1. Fe2Pt2Ni (I4mm): DFT (PBEsol) volume 13 Å^3/atom
2. Sn2FeNbO6 (P4/mmm): SevenNet-l3i5 (machine-learned potential) volume 13 Å^3/atom
3. In₄GaP₂As₃ (Imm2, No. 44), +3% biaxial strain in the (100) plane: MACE-MPA-0 (machine-learned potential) volume 28 Å^3/atom
4. ordered In₀.₇₅Al₀.₂₅N (Pm, No. 6), +1% uniaxial strain along [100]: DFT (r2SCAN) volume 14 Å^3/atom
5. Ga₃As₂Sb (I-4m2, No. 119): PET-MAD-S 1.6 (machine-learned potential) volume 25 Å^3/atom
6. wurtzite InSb: DFT (r2SCAN) volume 35 Å^3/atom [lab value: InSb (F-43m): volume 33.98 Å³/atom (diffraction)]
7. SnGeCSe (R3m, No. 160): DFT (PBEsol) volume 21 Å^3/atom
8. lanthanum scandium indium oxide (LaScIn₂O₆) (R32, No. 155): MACE-MPA-0 (machine-learned potential) volume 14 Å^3/atom
9. tetragonal ZrOS (P4/nmm, No. 129), +1.5% biaxial strain in the (001) plane: DFT (LDA) volume 13 Å^3/atom [lab value: unstrained ZrOS (P213): volume 15.40 Å³/atom (diffraction)]
10. berlinite (AlPO₄) (P3₁21, No. 152), at 5 GPa: DFT (PBEsol) volume 12 Å^3/atom [lab value: AlPO4 (P3121) at ambient pressure: volume 12.86 Å³/atom (diffraction)]
11. cubic CsGeI3 (Pm-3m): DFT (PBEsol) volume 40 Å^3/atom [lab value: CsGeI3 (R3m): volume 42.79 Å³/atom (293 K, diffraction)]
12. intermetallic Au₁₀CdSn (C2, No. 5), -0.75% biaxial strain in the (001) plane: DFT (PBE) volume 19 Å^3/atom